{"compound": "scheelite-type scandium orthovanadate", "space_group": "I41/a", "system": "Sb_Sc center, 1/4 substitution", "measured": "undoped ScVO4 (I41/amd): optical gap 3.49 eV (77 K, lowest band of the luminescence excitation spectrum)", "method": "evGW0@r2SCAN", "theoretical largest Eg near the Fermi energy [eV]": 3.363, "theoretical HOMO-LUMO gap [eV]": 3.363}
{"compound": "orthorhombic WNb2TaO8", "space_group": "Imm2", "method": "optPBE-vdW", "electronic density of states near the Fermi level (within about 0.4 eV) [states/eV per atom]": 0.429}
{"compound": "trigonal BiGaCsH(11-20) surface", "space_group": "P3m1", "system": "film thickness 13.6 Å", "method": "HSE", "theoretical E_gap [eV]": 1.57}
{"compound": "tetragonal MnTiSb(1 0 0) surface", "space_group": "P4/nmm", "system": "film thickness 6.1 Å", "method": "GGA-PBEsol", "remark": "doubtful", "magnetization M [μB/atom]": 0.33}
{"compound": "monoclinic SrBeF4 (strontium tetrafluoroberyllate)", "space_group": "P21/c", "system": "Cu_Be center, 1/8 substitution", "method": "HSEsol", "theoretical largest Eg near the Fermi energy [eV]": 4.662, "theoretical HOMO-LUMO gap [eV]": 4.662, "cell spin magnetic moment [μB]": 1, "maximum atom-resolved spin moment [μB]": 0.818}
{"compound": "orthorhombic Nb7TaN5", "space_group": "Amm2", "system": "neutral Va_Nb center (site 4 of 4), 26-atom supercell, elemental reference states", "method": "BEEF-vdW", "remark": "doubtful: it includes the strain energy of another functional's geometry", "defect formation enthalpy ΔHf [eV]": 2.10}
{"compound": "Ni (nickel)", "measured": "ordered moment 0.62 μB (for Ni, neutron scattering)", "method": "LDA", "electronic density of states near the Fermi level (within about 0.4 eV) [states/eV per atom]": 1.511, "spin polarization P close to the Fermi level [%]": -62.10, "maximum atom-resolved spin moment [μB]": 0.646}
{"compound": "Zr4NiGa", "space_group": "P4/mcc", "system": "(101) surface, 4.1 Å film", "method": "r2SCAN+rVV10", "WF [eV]": 3.67}
{"compound": "cubic Li2O (lithia)", "space_group": "Fm-3m", "system": "Se_Li center, 1/16 substitution", "method": "r2SCAN+rVV10", "substitution energy E_sub [eV]": 5.51}
{"compound": "spinel ZnGa2O4", "space_group": "Fd-3m", "method": "rSCAN", "remark": "doubtful: it includes the strain energy of another functional's geometry", "E_form [eV atom⁻¹]": -2.03}
{"compound": "Ti4NiAgAl6", "space_group": "Imm2", "method": "r²SCAN", "lattice parameter a [Å]": 3.899, "b-axis lattice constant [Å]": 3.948, "c [Å]": 23.96}
{"compound": "Lu2Te3", "space_group": "R-3", "system": "neutral Cu interstitial, 30-atom cell, Te-rich", "method": "PET-OMat-S (machine-learned potential)", "defect formation enthalpy ΔHf [eV]": 0.94}
{"compound": "monoclinic TiInO2", "space_group": "C2/m", "method": "MACE-MPA-0 (machine-learned potential)", "Hill shear modulus [GPa]": 37.61, "aggregate Young's modulus Y (VRH) [GPa]": 100.8, "C11 [GPa]": 141.2, "C12 [GPa]": 59.91, "C13 [GPa]": 85.96, "C33 [GPa]": 244.7}
{"compound": "chalcopyrite silver aluminium telluride", "system": "Ti_Al center, with 25% titanium", "method": "PBEsol+DMFT", "maximum long-time d-shell magnetic moment in the paramagnetic phase [μB]": 1.087, "largest instantaneous d-shell moment m_inst [μB]": 1.668}
{"compound": "tetragonal InCr2Te4", "space_group": "I41/amd", "system": "Sn_Cr center, 1/8 substitution", "method": "HSE", "electronic density of states near the Fermi level (within about 0.4 eV) [states/eV per atom]": 0.241, "spin polarization P close to the Fermi level [%]": 73.13, "cell spin magnetic moment [μB]": 23.62, "maximum atom-resolved spin moment [μB]": 3.752}
{"compound": "trigonal Sc3AsS2", "space_group": "P-3m1", "method": "r2SCAN+SOC", "electronic density of states near the Fermi level (within about 0.4 eV) [states/eV per atom]": 0.435}
{"compound": "Sr2Rh5Sb4", "space_group": "Fmmm", "system": "Ge substituting for Sb, 1 in 12", "method": "HSE", "remark": "doubtful: a reported test of magnetic order or of stability may not show what is said of it", "electronic density of states near the Fermi level (within about 0.4 eV) [states/eV per atom]": 0.374}
{"compound": "NaPrTiO4", "space_group": "P4/nmm", "system": "(100) surface, 3.7 Å film", "method": "r²SCAN", "magnetization M [μB/atom]": 0.29}
{"compound": "FeSi-type RuSi", "space_group": "P213", "system": "Pd substituting for Si, 6.25% Pd", "method": "PBEsol+DMFT", "maximum long-time d-shell magnetic moment in the paramagnetic phase [μB]": 0.114, "largest instantaneous d-shell moment m_inst [μB]": 1.454}
{"compound": "hexagonal ZnTi6Te2", "space_group": "P-62m", "system": "neutral Va_Ti center (11-fold site), 27-atom supercell", "method": "r²SCAN", "mean outward relaxation of the nearest neighbours around the defect [Å]": -0.022, "largest displacement of a host atom [Å]": 0.089}
{"compound": "Li3LaAt6", "space_group": "C2", "system": "neutral Li vacancy (site 2 of 3), 30-atom cell", "method": "r²SCAN", "theoretical largest Eg near the Fermi energy [eV]": 2.979, "theoretical HOMO-LUMO gap [eV]": 0.000}
{"compound": "tetragonal Fe2Ge", "space_group": "I4/mmm", "method": "MACE-MPA-0 (machine-learned potential)", "K0 [GPa]": 157}
{"compound": "rock-salt lead(II) selenide", "system": "Ca_Pb center, 1/16 substitution", "method": "r²SCAN", "lattice parameter a [Å]": 6.167, "doped-site bond distance d_avg, averaged over the 6 nearest neighbours [Å]": 3.018, "atomic volume change ΔΩ/Ω0 [%]": -0.540}
{"compound": "chalcopyrite silver gallium diselenide", "measured": "band gap 1.83 eV (direct)", "method": "r²SCAN", "theoretical largest Eg near the Fermi energy [eV]": 0.841, "theoretical HOMO-LUMO gap [eV]": 0.841}
{"compound": "orthorhombic Hg2CdTe3(1 1 0) surface", "space_group": "F222", "system": "film thickness 9.0 Å", "method": "LDA", "WF [eV]": 4.56}
{"compound": "trigonal Cu2AgCo2", "space_group": "P3m1", "system": "Li_Ag center (site 2 of 2), with 16.7% lithium", "method": "PBEsol+DMFT", "maximum long-time d-shell magnetic moment in the paramagnetic phase [μB]": 1.093, "largest instantaneous d-shell moment m_inst [μB]": 1.685}
{"compound": "triclinic LiCN4H2O", "space_group": "P-1", "method": "rVV10", "K0 [GPa]": 34}
{"compound": "alpha-tungsten monoboride", "measured": "volume 10.27 Å³/atom (diffraction)", "method": "GGA-PBEsol", "volume [Å3/atom]": 10.3}
{"compound": "tetragonal ZnIr4La2Ge3", "space_group": "P-4m2", "method": "HSE", "electronic density of states near the Fermi level (within about 0.4 eV) [states/eV per atom]": 0.435}
{"compound": "monoclinic GaAuAg2F6", "space_group": "C2/m", "system": "neutral O_i center, 30-atom supercell, elemental reference states", "method": "r²SCAN", "defect formation enthalpy ΔHf [eV]": 1.70}
{"compound": "monoclinic BiTl5Se4(0 1 0) surface", "space_group": "C2/m", "system": "film thickness 8.6 Å", "method": "SCAN+rVV10", "E_vac − E_VBM [eV]": 4.84}
{"compound": "LaSc3I4Br4", "space_group": "Cm", "method": "r2SCAN+D3(BJ)-ATM", "E_form [eV atom⁻¹]": -1.77}